Computed values

| compound | space group | functional | result | measured |
|---|---|---|---|---|
| Y2Ti2Ge2N | #139 | DFT-r2SCAN | mean imaginary part of the interband dielectric function from 800 to 2500 nm 20 | - |
| K3NaP2O7 | #20 | DFT-r2SCAN | mean K Bader volume 20.1 Å^3; mean Na Bader volume 8.9 Å^3; mean P Bader volume 2.9 Å^3; mean O Bader volume 18.1 Å^3 | - |
| SrLaRh5As2 | P4/mmm | DFT-r2SCAN | ε′(633 nm) -6.3; ε″(633 nm) 19 | - |
| CuMnGaO4 | #91 | r²SCAN+U | number of 4p electrons per gallium atom in filled states 0.7; VBM-referenced center of mass of the occupied Ga 4p partial DOS -5.64 eV; number of 2p electrons per oxygen atom in filled states 5.0; VBM-referenced center of mass of the occupied O 2p partial DOS -4.68 eV | - |
| LaAl3AmO7 | P21 | DFT-r2SCAN | number of 6d electrons per americium atom in filled states 0.9; VBM-referenced center of mass of the occupied Am 6d partial DOS -6.30 eV; number of 5f electrons per americium atom in filled states 6.9; VBM-referenced center of mass of the occupied Am 5f partial DOS -0.19 eV; number of 2p electrons per oxygen atom in filled states 5.1; VBM-referenced center of mass of the occupied O 2p partial DOS -6.37 eV | - |
| W6MoCr | #123 | DFT-r2SCAN | interband contribution to ε_2 at 0.5 eV 101; interband contribution to ε_2 at 0.75 eV 56; interband contribution to ε_2 at 1 eV 34; interband contribution to ε_2 at 1.25 eV 29; interband contribution to ε_2 at 1.5 eV 29; interband contribution to ε_2 at 2 eV 23 | - |
| PrP3O9·3H2O | #174 | DFT-r2SCAN | electron density-of-states effective mass 0.53 m_0; N_C (300 K) 9.7e+18 cm^-3; energy of the next conduction band above the lowest one 1.26 eV; hole effective mass m_p* 15 m_0; m*_DOS,h 21 m_0; effective density of states for holes at T = 300 K 2.5e+21 cm^-3 | - |
| cobalt antimonate | #162 | DFT-HSE06 | largest unsigned sphere-projected magnetic moment among cobalt sites 2.70 μ_B | CoSb2O6 (P42/mnm): ordered moment = 3.3 μB (for Co, give or take 0.2, extrapolated to 0 K, by neutron diffraction) |